Calculated properties

Task: estimate the DFT-r2SCAN result for IrCoGeSi (space group P21).
Answer: volume 12.7 Å³ per atom

Q: What does r2SCAN+D4 give for a 2D sheet of GaInSe2 (space group R3m) (N = 4 layers) (remark: doubtful)?
A: The electron affinity is 5.01 eV.

Task: estimate the DFT-PBEsol result for a (10-10)-oriented film of cadmium(II) telluride (thickness ~12 Å, S replacing the outermost Te atoms).
Answer: ionization potential 5.67 eV

Q: What does DFT-PBE give for a (100) film of PtGe2 (about 12 Å thick)?
A: The density of states within about 0.2 eV of the Fermi level is 0.506 states/eV per atom.

In the lab, bulk InN (wurtzite, P63mc) shows a band gap of 0.67 eV (300 K).
Task: estimate the HSEsol result for a (10-10)-oriented wurtzite indium mononitride surface (6.1 Å thick layer).
Answer: calculated smallest direct gap 1.324 eV

Q: What does DFT-PBE give for Cd2KRbCl6 (space group P4/mmm)?
A: The energy of mixing from RbCdCl3 and KCdCl3 in the Pm-3m structure is -0.001 meV/atom.

Q: What does DFT-PBEsol give for the (11-20) surface of Al2CTe (space group R3m) (10.8 Å film)?
A: The electron affinity is 4.06 eV.

Q: What does DFT-r2SCAN give for the (010) surface of TaPtAl2 (space group Pmc21) (11.3 Å film)?
A: The work function is 4.06 eV.

Task: estimate the DFT-PBEsol result for the (110) surface of B2 CoFe (space group Pm-3m) (9.9 Å film).
Answer: surface energy 2.67 J/m²

Q: What does DFT (LDA) give for a neutral Si vacancy (site 1 of 2) in 6R-calcium disilicide (space group R-3m) (supercell of 24 atoms, under calcium-rich conditions) (remark: doubtful: it includes the strain energy of another functional's geometry)?
A: The formation energy is 0.56 eV.

Task: estimate the DFT-PBE result for As substituting for O in Sc2O3 (space group R-3c) (1 in 24).
Answer: net spin moment of the cell 1 μB and largest spin moment on one atom 0.308 μB

In the lab, In (distorted ccp, I4/mmm) shows a density of 7.31 g/cm³.
Q: What does DFT-PBE give for indium metal (space group Im-3m)?
A: The lattice constant a is 3.815 Å, the density is 6.865 g/cm³, the mean distance to the nearest neighbour is 3.304 Å and the mean distance from In to its 8 nearest neighbours is 3.304 Å.

Task: estimate the GFN1-xTB (tight binding) result for a neutral S vacancy (site 3 of 8) in NbWMo2S8 (space group P1) (24-atom cell).
Answer: density of states within about 0.4 eV of the Fermi level 0.368 states/eV per atom

Task: estimate the DFT-PBEsol result for a Sb substitutional on vanadium in rutile vanadium(IV) oxide (space group P42/mnm) (site fraction 1/8).
Answer: lattice constant a 4.557 Å, lattice constant c 2.881 Å, mean distance from the doped site to its 6 nearest neighbours 1.992 Å and change in volume per atom 3.413 %

Task: estimate the MACE-MPA-0 (machine-learned potential) result for a (10-10)-oriented 3R-CuInO2 surface (5.8 Å thick layer).
Answer: surface energy 1.12 J/m²

Task: estimate the SCAN result for the (010) surface of Ga3PAs2 (space group Imm2) (11.8 Å film).
Answer: ionization potential 5.22 eV

As measured, CaCo2As2 (I4/mmm) has an ordered moment of 0.37 μB (for Co, 10 K, saturation magnetisation).
Q: What does DFT-PBE give for CaCo2As2 (space group I4/mmm)?
A: The density of states within about 0.4 eV of the Fermi level is 0.662 states/eV per atom and the largest spin moment on one atom is 0.689 μB.

Task: estimate the DFT-r2SCAN result for the (100) surface of InGa2Sb3 (space group I-4m2) (6.6 Å film).
Answer: surface energy 0.53 J/m²

Q: What does PBE+D3(BJ) give for CuBrI (space group P-4m2) (remark: doubtful)?
A: The density of states within about 0.4 eV of the Fermi level is 0.949 states/eV per atom.

Task: estimate the DFT-PBE result for neutral C on the N site in Al2Zr4CN (space group P-3m1) (32-atom cell, chemical potentials of the pure elements) (remark: doubtful: it includes the strain energy of another functional's geometry).
Answer: formation energy 1.49 eV

Q: What does DFT-PBEsol give for a (11-20)-oriented Al2CuAg surface (space group P-6m2) (7.1 Å thick layer)?
A: The work function is 4.32 eV.

Task: estimate the DFT-r2SCAN result for a Ga substitutional on Sn in SnSr2S4 (space group Ama2) (site fraction 1/4).
Answer: substitution energy 0.81 eV

Q: What does mBJ give for a Zn substitutional on Li in Li2CsCl3 (space group Cmcm) (site fraction 1/8)?
A: The calculated widest gap near the Fermi level is 3.634 eV and the calculated gap between filled and empty levels is 2.936 eV.

Task: estimate the DFT-PBEsol result for a neutral N vacancy (site 5 of 5) in Ga3Al3N5P (space group P3m1) (36-atom cell).
Answer: density of states within about 0.4 eV of the Fermi level 0.161 states/eV per atom

Q: What does MACE-MPA-0+D3(BJ) (machine-learned potential) give for ScAl2InN4 (space group Pmmm)?
A: The bulk modulus is 246 GPa.

As measured, Bi0.5Na0.5TiO3 (rhombohedral perovskite, R3c) has a band gap of 3.3 eV.
Q: What does GW (G₀W₀@PBE) give for BNT (space group C2/m)?
A: The calculated band gap is 4.26 eV.

As measured, C (P63/mmc) has a work function of 4.8 eV (film, 7 layers, Kelvin probe force microscopy in ultra-high vacuum).
Task: estimate the rVV10 result for a 2D sheet of carbon (space group R-3m) (N = 3 layers).
Answer: work function 4.34 eV

Q: What does PET-OMat-S (machine-learned potential) give for a (0 1 0)-oriented Sn8AuPd surface (space group C222) (17.3 Å thick layer)?
A: The surface energy is 0.30 J/m².

Task: estimate the DFT-HSE06 result for SnHfGe2Si4O16 (space group C2).
Answer: calculated band gap 5.56 eV

Task: estimate the DFT-PBEsol result for neutral Te on the Tl site in TlMo3Te3 (space group P63/m) (28-atom supercell) (remark: doubtful: the moment doesn't fit the electron count, so bands are partly filled on this k-mesh).
Answer: net spin moment of the cell 1.596 μB and largest spin moment on one atom 0.343 μB

Q: What does DFT-PBEsol give for a (1 1 0)-oriented L10 GaMn surface (space group P4/mmm) (15.1 Å thick layer)?
A: The work function is 4.62 eV.

Task: estimate the DFT (LDA) result for LaLu3N4 (space group Pm-3m).
Answer: bulk modulus 178 GPa